{"compound": "rhombohedral Mn2ZrSnO6", "space_group": "R3, No. 146", "method": "HSE06 hybrid DFT", "total magnetic moment per atom [μ_B/atom]": 0.00}
{"compound": "cubic CaCr7O12", "space_group": "Im-3, No. 204", "method": "r2SCAN meta-GGA", "total magnetic moment per atom [μ_B/atom]": 1.00}
{"compound": "trigonal V2Ag9Al3", "space_group": "P-3m1, No. 164", "method": "DFT (PBE)", "total magnetic moment per atom [μ_B/atom]": 0.47}
{"compound": "monoclinic Sr2Ni3F10", "space_group": "C2/m, No. 12", "method": "PBE+U", "total magnetic moment per atom [μ_B/atom]": 0.00}
{"compound": "tetragonal Li3Cr2Zn3", "space_group": "P4mm, No. 99", "system": "(001) plane strained biaxially by +1.5%", "method": "DFT (PBEsol)", "total magnetic moment per atom [μ_B/atom]": 0.96}
{"compound": "orthorhombic Fe2Ni2N", "space_group": "Cmmm, No. 65", "method": "DFT (PBEsol)", "total magnetic moment per atom [μ_B/atom]": 0.97}
{"compound": "hexagonal Ca3FeN3", "space_group": "P6_3/m, No. 176", "system": "(0001) plane strained biaxially by +1%", "method": "r2SCAN meta-GGA", "total magnetic moment per atom [μ_B/atom]": 0.00}
{"compound": "monoclinic Mn4GaAlB4", "space_group": "C2/m, No. 12", "system": "(010) plane strained biaxially by +0.5%", "method": "DFT (PBE)", "total magnetic moment per atom [μ_B/atom]": 0.17}
{"compound": "orthorhombic MnFe2NiB2", "space_group": "Cmm2, No. 35", "method": "DFT (PBEsol)", "total magnetic moment per atom [μ_B/atom]": 0.71}
{"compound": "rhombohedral HfFeNO", "space_group": "R3m, No. 160", "method": "rSCAN", "total magnetic moment per atom [μ_B/atom]": 0.75}
{"compound": "RuFeCoSi", "space_group": "F-43m", "measured": "saturation moment per atom = 1.2 μB (5 K, isothermal magnetisation)", "method": "DFT (PBEsol)", "total magnetic moment per atom [μ_B/atom]": 1.11}
{"compound": "orthorhombic Ba6VMn3O14", "space_group": "Amm2, No. 38", "method": "PBE+U", "total magnetic moment per atom [μ_B/atom]": 0.42}
{"compound": "cubic Ba2CoMoO6", "space_group": "Fm-3m, No. 225", "system": "(001) plane strained biaxially by +2%", "method": "r2SCAN meta-GGA", "total magnetic moment per atom [μ_B/atom]": 0.30}
{"compound": "trigonal TaWCrN3", "space_group": "P3m1, No. 156", "method": "WC", "remark": "doubtful: the result may owe much to the strain of another method's geometry", "total magnetic moment per atom [μ_B/atom]": 0.30}
{"compound": "trigonal Ge2VSbTe5", "space_group": "P3m1, No. 156", "system": "(0001) plane strained biaxially by -2.25%, remaining dimensions unchanged", "method": "rev-vdW-DF2", "total magnetic moment per atom [μ_B/atom]": 0.23}
{"compound": "Mn2AsPS6", "system": "2D form, biaxially strained in plane by +6%", "method": "DFT-LDA", "total magnetic moment per atom [μ_B/atom]": 0.80}